First-principles data

At the r2SCAN+rVV10 with independent particles and r2SCAN+rVV10's gap level, cassiterite (O2Sn) shows an ion-clamped dielectric constant within the independent-particle approximation (IPA) of 4.07 and a spread of the absorption onset energy E_onset between polarisations of 0.73 eV. When O2Sn (P42/mnm) is measured, the electronic permittivity is 4.05 (average over crystal directions).